AgP3O8 in P-1 by r²SCAN+rVV10 -> volume per atom 12.5 Å3/atom
K3Y4Te8 in C2/m by r²SCAN+rVV10 -> volume per atom 35.2 Å3/atom
NbW2B in P4_2/n by r²SCAN -> volume per atom 13.8 Å3/atom
BaIrGe3 in Cmmm by r²SCAN -> volume per atom 22.8 Å3/atom
PbTi2O6 in P-31m by HSEsol -> volume per atom 11.0 Å3/atom
SrCu2SiSe4 in C2 by r²SCANh -> volume per atom 23.4 Å3/atom
GaAl7N8 in Cm by r²SCAN -> volume per atom 10.5 Å3/atom
IrPt in C2/m by r²SCAN -> volume per atom 14.7 Å3/atom
scheelite CaWO4 by r²SCANh -> volume per atom 12.9 Å3/atom; vs lab value: volume = 13.03 Å³/atom (diffraction)
LiGe10MoTe8Se4 in P3m1 by r²SCAN+rVV10 -> volume per atom 25.3 Å3/atom
Sr5NiPd2Zn2 in Pnma by r²SCAN -> volume per atom 28.6 Å3/atom
Ta2WC3 in P63/mmc by r²SCAN -> volume per atom 10.8 Å3/atom
ZnIn2Ga4SnN8 in P-4 by r²SCAN -> volume per atom 12.9 Å3/atom
Sc4As3 in I-43d by r²SCAN -> volume per atom 19.6 Å3/atom
beta-Be3N2 by HSE -> volume per atom 6.7 Å3/atom; vs lab value: Be3N2 (Ia-3): volume = 6.75 Å³/atom (diffraction)
RbSn2Ge3 in C2/m by r²SCAN -> volume per atom 27.5 Å3/atom
CrOCl in Pmmn by r²SCAN -> volume per atom 16.5 Å3/atom
B5As3S3 in Cc by r²SCAN+rVV10 -> volume per atom 13.9 Å3/atom
ZnMo3F20 in P-1 by r²SCAN+U+rVV10 -> volume per atom 13.2 Å3/atom
Bi24V2O41 in C2 by r²SCAN -> volume per atom 16.3 Å3/atom
SrLaNiCu2 in Cmcm by r²SCAN -> volume per atom 22.3 Å3/atom
Be15In2Ge15N32 in P1 by r²SCANh -> volume per atom 9.5 Å3/atom
Lu6Hf3N10 in C2/m by r²SCAN -> volume per atom 13.3 Å3/atom
TiO2 in Pmmn, spin-paired calculation by r²SCAN -> volume per atom 11.4 Å3/atom; vs lab value: TiO2 (P42/mnm): volume = 10.41 Å³/atom (diffraction)
GeAs in C2/m by r²SCAN -> volume per atom 25.9 Å3/atom
Cd2PCl in I-42d by HSE06+D3 -> volume per atom 26.9 Å3/atom
Mn2GaB2 in Cmmm by r²SCAN -> volume per atom 10.0 Å3/atom
ThCr2Si2 in I4/mmm by r²SCAN -> volume per atom 17.9 Å3/atom
MoO3 in P2_12_12_1 by r²SCAN+U -> volume per atom 13.2 Å3/atom; vs lab value: MoO3 (Pnma): volume = 12.69 Å³/atom (diffraction)
InSbSe3 in Pnma by r²SCAN+rVV10 -> volume per atom 27.1 Å3/atom
K2Sc6Te9 in P-62m by r²SCAN+rVV10 -> volume per atom 31.2 Å3/atom
Y4Pt9Al27 in C2/m by r²SCAN -> volume per atom 17.3 Å3/atom